GFN1-xTB (tight binding) run on monoclinic Ga6P5Sb in Cm finished: volume = 24 Å3/atom
rVV10 run on monoclinic AgBrCl in P21/m finished: volume = 26 Å3/atom
PBEsol run on BeZnCd4Te6 in Cm finished: volume = 30 Å3/atom
PET-OMat-S (machine-learned potential) run on tetragonal PdTl2 in I4/mcm finished: volume = 24 Å3/atom; vs measured: volume 21.58 Å³/atom (diffraction)
r²SCAN run on triclinic Hf5ZrC3O2 in P1 finished: volume = 13 Å3/atom
SevenNet-l3i5 (machine-learned potential) run on monoclinic Tl3SbAs2Te6 in C2/m finished: volume = 33 Å3/atom
r2SCAN+rVV10 run on tetragonal Ti2RuNiSb2 in I-42d finished: volume = 18 Å3/atom
PET-OMat-S (machine-learned potential) run on tetragonal BaPt4B4 in I4/m finished: volume = 14 Å3/atom